Calculated properties

With revPBE, we obtain for chalcopyrite MgSnAs₂ in No. 122 a cell volume per atom of 29.9 Å³/atom.

Calculations on YScInN3 in I4mm (+2% biaxial strain in the (100) plane) with PET-OMAD-S (machine-learned potential) yield a cell volume per atom of 13.1 Å³/atom.

Calculations on rock-salt LiCl in Fm-3m (+4.5% biaxial strain in the (110) plane) with PBEsol yield a cell volume per atom of 17.3 Å³/atom. As measured, unstrained LiCl (Fm-3m) has a volume of 17.00 Å³/atom (diffraction).

Calculations on tetragonal perovskite BaTiO₃ ((001)-plane biaxial strain: +1%) with rigid-ion Morse (force field) (remark: doubtful) yield a cell volume per atom of 12.9 Å³/atom. Measurements on unstrained BaTiO3 (P4mm) find a volume of 12.85 Å³/atom (diffraction).